Compound, Symmetry, Case, Theory, Cell volume per atom [Å³/atom], experiment
orthorhombic ZrSi2C3, Imm2, -, PET-OMAD-S (machine-learned potential), 12, -
tetragonal Dy2ScInO, P4/mmm, -, SevenNet-l3i5 (machine-learned potential), 21, -
trigonal Sn2TiS2Se4, P-3m1, -1.5% biaxial strain parallel to (0001), HSE06+D3(BJ), 22, -
trigonal Fe2Co3Ge, P-3m1, -, SevenNet-l3i5 (machine-learned potential), 12, -
trigonal HfZrSe3Te, P3m1, -, rVV10, 27, -
monoclinic La3Lu3Bi2O6, Cm, -, r2SCAN, 20, -
hexagonal LuIr, P63/mmc, -2.4% [0001] uniaxial strain, N12, 21, unstrained LuIr (Pm-3m): volume = 18.46 Å³/atom (diffraction)
monoclinic AuGaSTe, Cc, -, PBEsol, 25, -
rock-salt boron monoarsenide, -, -, LDA, 12, BAs (F-43m): volume = 13.63 Å³/atom (diffraction)
tetragonal RuO2 (ruthenium oxide), P42/mnm, -1.5% biaxial strain parallel to (110), MS1, 10, unstrained RuO2 (P42/mnm): volume = 10.46 Å³/atom (diffraction)
rhombohedral HgSc4As4Se, R3m, -3% [11-20] uniaxial strain, HSE06, 28, -
rhombohedral Pd2CuSn4, R-3m, +1.6% biaxial strain parallel to (10-10), PBEsol, 21, -